Simulation summary

Crystal & Symmetry & System & Method & Remark & Result & experiment \\
\hline
ZrPdPt$_7$ & Fmm2 & - & PBEsol & - & bulk modulus K 259 GPa & - \\
CuC$_2$N$_2$S$_2$ & P$\bar{1}$ & - & vdW-DF-C09 & - & net magnetic moment μ 0.00 μ_B/atom & - \\
BeZn$_3$Te$_4$ & Pm & - & MACE-MPA-0 (machine-learned potential) & - & heat of formation -0.45 eV atom⁻¹ & - \\
KBrCl$_2$ & R$\bar{3}$m & - & r2SCAN & - & total (electronic + ionic) dielectric constant 6.1 & - \\
Nb$_6$CN$_5$ & R32 & - & PBEsol & - & heat of formation -1.17 eV atom⁻¹ & - \\
B2 VRu & Pm-3m & -2% biaxial strain in the (111) plane & r2SCAN & - & unit-cell parameter a 2.968 angstrom; crystallographic density D$_x$ 9.664 g/cm^3; ⟨d$_{NN}$⟩ 2.547 angstrom; minimum distance from V to its nearest neighbors 2.547 angstrom; first-shell V bond distance (max.) 2.641 angstrom; out-of-plane strain ε$_⊥$ for the (111) orientation 2.130 % & unstrained VRu (Pm-3m): a = 3 Å (diffraction) \\
MgHg3Zn2S2Se4 & P1 & - & LDA & doubtful: the gap is so narrow that the bands may be inverted & direction-averaged hole mass m$_h$ (harmonic mean) 0.103 mₑ & - \\
CGSe (CuGaSe$_2$) & R$\bar{3}$m & - & HSE06 & - & computed energy gap 1.01 eV & CuGaSe2 (I-42d): band gap 1.7 eV (experimental value quoted from Samanta) \\
Hf$_2$PdAu$_3$ & P4mm & - & r2SCAN+D3(BJ)+SOC & - & heat of formation -0.76 eV atom⁻¹ & - \\
Cd$_2$GeSiAs$_4$ & I$\bar{4}$ & at 3 GPa & r2SCAN & - & volume 23.6 Å^3/atom & - \\
Na$_2$ThSb$_2$ & P$\bar{3}$m1 & - & PBEsol & - & VRH shear modulus G 20.15 GPa; Hill Young's modulus E$_H$ 51.19 GPa; stiffness matrix element C11 70.28 GPa; stiffness matrix element C12 24.52 GPa; stiffness matrix element C13 25.06 GPa & - \\
InGaAl2SbAs3 & Cm & - & PET-OMAD-S (machine-learned potential) & - & heat of formation -0.26 eV atom⁻¹ & - \\